Computed values

Compound; Symmetry; Case; measured; Theory; Remark; Result
In3Al2AsN2P2; Cm; -; -; r²SCAN; -; E_form -0.39 eV/atom
Y2NiZnSi2; Pmm2, No. 25; at 10 GPa; -; PET-OMat-S (machine-learned potential); -; volume per atom 17.0 Å^3/atom
ordered GaP0.2Sb0.8; R3m, No. 160; -; -; optB86b-vdW; -; near-Fermi-level density of states (DOS, window half-width ≈ 0.2 eV) 0.038 states/eV per atom
Ca2Y2AgAuTe6; Amm2, No. 38; -; -; BEEF-vdW; -; volume per atom 30.4 Å^3/atom
Sn2TeSe4S2; C2, No. 5; -; -; MS0; -; m_e* 0.50 mₑ
FeSi2; Fmmm; -; FeSi2 (orthorhombic β, Cmce): band gap 0.85 eV (298 K, direct); v2-sregTM; -; calculated band gap 0.00 eV
Zr5Cd; Cmmm; -; -; GGA-PBEsol; -; bulk modulus K 99 GPa
TaMoCN; R3m, No. 160; -; -; optB88-vdW; -; volume per atom 10.9 Å^3/atom
rhombohedral BiAlO3; -; -; -; GGA-PBEsol; -; "shear modulus (VRH average) 81.96 GPa; modulus of elasticity (Hill average) 206.1 GPa; second-order elastic constant C11 308.6 GPa; second-order elastic constant C12 121.9 GPa; second-order elastic constant C13 52.46 GPa"
CaMg2Bi2; P-3m1, No. 164; at 0.5 GPa; "CaMg2Bi2 (P-3m1) at ambient pressure: thermal conductivity 2.91 W/(m K) (polycrystal, 295 K, less the electrons' part, measured total less Wiedemann-Franz electronic part); CaMg2Bi2 (P-3m1) at ambient pressure: thermal conductivity 2.9 W/(m K) (polycrystal, 302 K, less the electrons' part)"; GGA-PBEsol; -; "lowest zone-center optical phonon frequency (negative if imaginary) 56.71 cm^-1; directionally averaged lattice thermal conductivity κ_L at 300 K 4.488 W/mK; 300 K lattice thermal conductivity (LTC) transverse to the c axis 4.307 W/mK; c-axis κ_lat at 300 K 4.849 W/mK; average κ_L at 300 K (isotopically pure) 4.508 W/mK"
D022-MgAl3; -; -; -; HSE; -; calculated band gap 0.00 eV
KCuTe; P-6m2; -; -; PET-OMat-S (machine-learned potential); -; bulk modulus K 28 GPa
rock salt HfC; -; -; -; rMS-RPBEl; -; near-Fermi-level density of states (DOS, window half-width ≈ 0.2 eV) 0.134 states/eV per atom
AsSeCl; P3m1, No. 156; -; -; LDA; without LO-TO splitting; highest optical phonon frequency at Γ 281 cm^-1
FeSi-type RuSi; P2_13, No. 198; -0.5% strain applied along the [110] axis; -; SOGGA11; -; "E_strain 0.290 meV per atom; σ_uniaxial (tensile > 0) -1.224 GPa"
Sc2CAs; P6_3/mmc, No. 194; -; -; SevenNet-l3i5 (machine-learned potential); -; lowest zone-center optical phonon frequency (negative if imaginary) 99.92 cm^-1